| formula | space group | system | method | remark | result | expt. |
|---|---|---|---|---|---|---|
| Pb$_{2}$Si$_{2}$GeC$_{3}$ | Fmm2 | - | PBEsol | doubtful: the cell and its end members may not have kept one structure | energy of mixing from PbSiGe2 and PbSiC2 in the P-4m2 structure 145.8 meV/atom | - |
| Sc$_{2}$ZnSnO$_{6}$ | R3 | - | PBEsol | - | calculated widest gap near the Fermi level 3.005 eV; calculated gap between filled and empty levels 3.005 eV | - |
| ordered Hf$_{0.5}$Zr$_{0.5}$GeO$_{4}$ | C222 | - | PBE | - | density 5.894 g/cm³; mean distance to the nearest neighbour 1.951 Å; lattice constant a 5.455 Å; lattice constant b 10.28 Å; lattice constant c 5.455 Å; mean distance from Ge to its 6 nearest neighbours 1.949 Å | - |
| ordered W$_{0.5}$Mo$_{0.5}$Si$_{2}$ | C2/m | (100) surface, slab thickness = 11.7 Å | PBEsol | - | density of states within about 0.2 eV of the Fermi level 0.422 states/eV per atom | - |
| ordered Ga$_{0.5}$Al$_{0.5}$As$_{0.5}$Sb$_{0.5}$ | P3m1 | (11-20) surface, slab thickness = 8.3 Å | HSE06@PBE | - | ionization energy 5.28 eV | - |
| Li3PSe2S2 | Fmm2 | - | PBE+D4 | - | hole mass (harmonic mean over directions) 0.996 m_e; energy of mixing from Li3PS4 and Li3PSe4 in the I-42m structure 4.399 meV/atom | - |
| HfWS2Se2 | P3m1 | - | rVV10 | - | density of states within about 0.4 eV of the Fermi level 0.192 states/eV per atom | - |
| Co$_{2}$Pd | I4/mmm | - | PBEsol | - | density of states within about 0.2 eV of the Fermi level 0.858 states/eV per atom; mean Fermi velocity 3.773 10⁵ m/s; spin polarisation near the Fermi level -61.32 %; largest spin moment on one atom 1.724 μB | - |
| CoTa$_{2}$O$_{6}$ | C2/m | - | PBEsol | - | net magnetic moment 0.33 μB/atom | - |
| tistarite (Ti$_{2}$O$_{3}$) | - | - | r2SCAN | - | volume 10.3 Å³/atom | volume 10.53 Å³/atom (diffraction) |
| Si$_{9}$C | R3m | - | PBEsol | - | volume 18.1 Å³/atom | - |
| W$_{2}$MoSi$_{6}$ | Fmmm | (010) surface, slab thickness = 15.7 Å | r2SCAN | - | calculated band gap 0.00 eV | - |
| ZrO$_{2}$ | P4$_{2}$/nmc | - | HSE06@PBE | - | calculated band gap 6.10 eV | band gap 5.8 eV (tetragonal) |
| Mg4As2BrCl | P2/m | - | r2SCAN | doubtful: it includes the strain energy of another functional's geometry | energy of mixing from Mg2AsBr and Mg2AsCl in the R-3m structure 2.770 meV/atom | - |
| Sc5N4P | R-3m | S substituting for N (site 1 of 2), 1 in 16 | MACE-MPA-0 (machine-learned potential) | - | substitution energy 0.93 eV | - |
| MgGeTi₂O₆ | No. 146 | point defect Va(Ge)[0], 40-atom cell, from the pure elements | r2SCAN | doubtful: it includes the strain energy of another functional's geometry | formation energy -1.26 eV | - |
| In$_{2}$GaAsSb$_{2}$ | Imm2 | (010) surface, slab thickness = 6.7 Å | PBE | - | surface energy 0.44 J/m2 | - |
| RuIrGeSi | P4mm | (110) surface, slab thickness = 8.2 Å | r2SCAN | - | density of states within about 0.2 eV of the Fermi level 0.525 states/eV per atom | - |
| MnTe | P-3m1 | iron on the manganese site, biaxial ε$_{∥}$ = -3% on (0001), doping level 1/18 | PBE | - | density of states within about 0.4 eV of the Fermi level 0.366 states/eV per atom; spin polarisation near the Fermi level 17.92 %; net spin moment of the cell 1.129 μB; largest spin moment on one atom 3.904 μB | - |
| ordered Si$_{0.5}$Ge$_{0.25}$Sn$_{0.25}$ | R3m | (11-20) surface, film thickness: 10.3 Å, termination: H | HSE06 | - | calculated smallest direct gap 1.642 eV | - |
| IrPt$_{3}$Ge$_{2}$Si$_{2}$ | Pm | arsenic on the germanium site (next to 2 Ge, 1 Ir and 5 Pt), 25% As doping | LDA | - | density of states within about 0.4 eV of the Fermi level 0.306 states/eV per atom | - |
| ordered GaSe$_{0.5}$S$_{0.5}$ | - | neutral antisite sulfur on the selenium sublattice in a sheet, supercell of 36 atoms | HSE06@PBE | doubtful | ionization energy 6.27 eV | - |
| VTaO$_{4}$ | Cmmm | (100) surface, slab thickness = 9.8 Å | PBEsol | - | surface energy 1.16 J/m2 | - |
| Hf$_{2}$Ta$_{2}$TiSe$_{10}$ | P3m1 | neutral selenium vacancy (site 4 of 10), 45-atom supercell, referenced to the pure elements | PET-OMat-S (machine-learned potential) | doubtful: it includes the strain energy of another functional's geometry | formation energy 2.77 eV | - |
| TiNbP$_{2}$ | Imm2 | (100) surface, slab thickness = 8.3 Å | rev-vdW-DF2 | doubtful: it includes the strain energy of another functional's geometry | surface energy 2.67 J/m2 | - |
| D019 Mg$_{3}$Sn | - | (0001) surface, slab thickness = 15.6 Å | PBEsol | doubtful | density of states within about 0.2 eV of the Fermi level 0.389 states/eV per atom | - |
| Co | Fm-3m | nickel at a substitutional site, 12.5% Ni doping | LDA | - | density of states within about 0.4 eV of the Fermi level 1.205 states/eV per atom; spin polarisation near the Fermi level -61.05 %; net spin moment of the cell 11.91 μB; largest spin moment on one atom 1.661 μB | - |
| ordered Sn$_{0.25}$Si$_{0.75}$C | P3m1 | scandium on the tin site, 1 in every 4, with +1.5% equibiaxial strain parallel to (0001) in the ordered crystal's frame | PBE | - | lattice constant a 3.265 Å; lattice constant c 10.66 Å; mean distance from the doped site to its 4 nearest neighbours 2.154 Å; change in volume per atom 0.680 % | - |
| ordered Ge$_{0.9}$Si$_{0.1}$ | Cm | - | LDA | - | calculated band gap 0.17 eV | - |
| NbCo3 | P63/mmc | (0001) surface, 6.2 Å film | PBEsol | - | density of states within about 0.2 eV of the Fermi level 1.892 states/eV per atom | - |
| ordered Sn$_{0.5}$Ge$_{0.5}$Bi$_{2}$Te$_{4}$ | C2/m | - | rev-vdW-DF2 | - | hole mass (harmonic mean over directions) 0.088 m_e | - |
| ordered In$_{0.625}$Al$_{0.375}$P$_{0.25}$Sb$_{0.75}$ | Pm | neutral interstitial fluorine atom, 32-atom supercell, referenced to the pure elements | r2SCAN+D4 | doubtful: it includes the strain energy of another functional's geometry | formation energy -2.89 eV | - |